Calculations on Cd7ZnTe8 (F-43m) with r2SCANh yield an enthalpy of formation of -0.61 eV/atom.
Calculations on Lu2RhAl4Si2 (I4/mmm) with r2SCAN yield a magnetic moment of 0.00 Bohr magnetons per atom.
With the study of doping limits (r2SCAN+rVV10, against HSE06's band edges), we obtain for CaPo (Fm-3m) a depth of the n-type pinning level below the bottom of the conduction band of -0.90 eV and a p-type doping limit relative to the valence band maximum of -0.66 eV.
Calculations on the (31-2) surface of FeGe (C2/m) with r2SCAN yield a surface energy per unit area of 1.32 J m⁻².
Calculations on Y4Ni3Zn (Pm) with r2SCAN yield a modulus of rigidity (G) of 23 GPa and an elastic modulus of 63 GPa.
With r2SCAN, we obtain for helium at an interstitial site in Sc6IrO12 (R-3) a He binding energy (one added atom) of -1.23 eV, an effective volume of one added helium atom of 2.6 Å3 and a net spin moment change of the simulation cell after inserting one helium atom of 0.00 μB.
With r2SCAN, we obtain for a Na3Au2Pb(001) slab (Fmm2) a surface energy per unit area of 0.45 J m⁻².
Calculations on SrSn3Sb4 (Pnma) with r2SCAN+rVV10 yield an enthalpy of formation of -0.34 eV/atom.
With r2SCAN+rVV10, we obtain for Rb5O2 (C2/m) a magnetic moment of 0.00 Bohr magnetons per atom.
As measured, LaCuOSe (P4/nmm) has a band gap of 2.8 eV (powder, diffuse reflectance absorption edge) and a band gap of 2.8 eV (direct). Calculations on LaCuOSe (P4/nmm) with HSE06 yield a calculated direct gap E_g^dir of 2.69 eV, a calculated band gap including spin-orbit coupling of 2.60 eV, a mass density of 6.77 g/cm^3 and a decomposition energy (negative if stable) of -76 meV atom⁻¹.
With r2SCAN, we obtain for V16OSe15 (Fmm2) an enthalpy of formation of -1.07 eV/atom.
With a fit to the RPA's screening (on r2SCAN's bands), we obtain for CsY2CuS4 (Cmcm) an inverse screening radius of 1.27 Å⁻¹.
With r2SCAN, we obtain for a Ta2Cu(111) slab (I4/mcm) a surface energy per unit area of 2.73 J m⁻².
With r2SCAN, we obtain for LaYS3 (P21/m) a mass density of 4.49 g/cm^3, a decomposition energy (negative if stable) of -2 meV atom⁻¹ and an E_coh per atom of 5.86 eV/atom.
Calculations on AlB2-type ScB2 with r2SCAN yield a crystal elongation from the Wulff construction of 1.02, a Wulff shape flatness of 1, an area-weighted mean surface energy from the Wulff construction of 2.53 J m⁻², a formation energy of a 5 nm nanoparticle of -0.696 eV/atom, an equilibrium morphology sphericity of 0.92 and an area fraction of {0001} facets in the Wulff shape of 0.2 %.
With r2SCAN, we obtain for Sr3Ga3Ge2NbO14 (P321) an electronic part of the relative permittivity (ε_el) of 3.45, a lowest optical phonon frequency at Γ of 59 cm-1 and a top of the phonon spectrum at Γ with the LO–TO correction applied of 832 cm-1.